First-principles data

Task: estimate the GW (G₀W₀@r2SCAN) result for Cd2Pb4S3Se3 (C2/m, monoclinic) (+2.25% uniaxial strain along [010]).
Answer: calculated band gap 0.95 eV

Q: What does GGA-PBEsol give for Cd2Pb2SSe3 (P3m1)?
A: The formation energy is -0.42 eV per atom.

Q: What does TPSS give for AsCsTe2 (R3m, rhombohedral)?
A: The hole mass (harmonic mean over directions) is 0.819 m_e.

Q: What does OFR2 give for La2MgY (P4/mmm, tetragonal)?
A: The volume is 32.2 Å³ per atom.

Task: estimate the PET-OMat-S (machine-learned potential) result for AlGa3N2PSb (Cm, monoclinic).
Answer: bulk modulus 84 GPa

Task: estimate the LDA result for Al5Bi2PSb2 (R3m, rhombohedral) (+0.8% biaxial strain in the (0001) plane).
Answer: volume 28.3 Å³ per atom

Task: estimate the MS-PBEl result for AlInZr2 (Cmmm, orthorhombic).
Answer: formation energy -0.43 eV per atom

Task: estimate the r²SCAN result for GeO4Si (P1, triclinic).
Answer: density 2.948 g/cm³, mean distance to the nearest neighbour 1.638 Å, lattice constant a 5.022 Å, lattice constant b 5.028 Å, lattice constant c 8.403 Å and mean distance from Ge to its 4 nearest neighbours 1.733 Å

Q: What does DD-PBE0 give for AsGeSe (Pnna, orthorhombic)?
A: The calculated smallest direct gap is 2.186 eV.

Q: What does r²SCAN give for Ga3AlPSb3 (Cm) (+2% biaxial strain in the (010) plane)?
A: The energy relative to the unstrained cell is 8.574 meV/atom and the mean in-plane stress, positive in tension is 2.519 GPa.

Task: estimate the r²SCAN result for ZnIn4N4S (R3m) (+2% biaxial strain in the (0001) plane, other dimensions held).
Answer: energy relative to the unstrained cell 11.83 meV/atom and mean in-plane stress, positive in tension 5.562 GPa

Q: What does r²SCAN give for wurtzite BeO (P63mc) (+3.6% uniaxial strain along [1-100])?
A: The lattice constant a is 2.763 Å, the lattice constant c is 4.353 Å, the density is 2.951 g/cm³, the mean distance to the nearest neighbour is 1.651 Å, the shortest distance from O to its first shell of neighbours is 1.651 Å and the longest distance from O to its first shell of neighbours is 1.682 Å.
Experiment gives unstrained BeO (P63mc) a = 2.698 Å. Experiment gives unstrained BeO (alpha, hexagonal, P63mc) a density of 3 g/cm³.

Q: What does HSE give for TiSiC2 (P3m1) (-3% uniaxial strain along [0001], other dimensions held)?
A: The calculated smallest direct gap is 1.730 eV, the energy relative to the unstrained cell is 7.619 meV/atom and the uniaxial stress, positive in tension is -6.363 GPa.

Task: estimate the GGA-PBEsol result for BaSr2S3 (Immm).
Answer: volume 29.8 Å³ per atom

Q: What does rVV10 give for S3Se5Sn3Ti (P3m1, trigonal) (-0.8% uniaxial strain along [1-100]) (remark: without LO-TO splitting)?
A: The highest zone-center phonon is 307 cm⁻¹.

Task: estimate the GGA-PBEsol result for TaNb3As4 (C2).
Answer: volume 17.1 Å³ per atom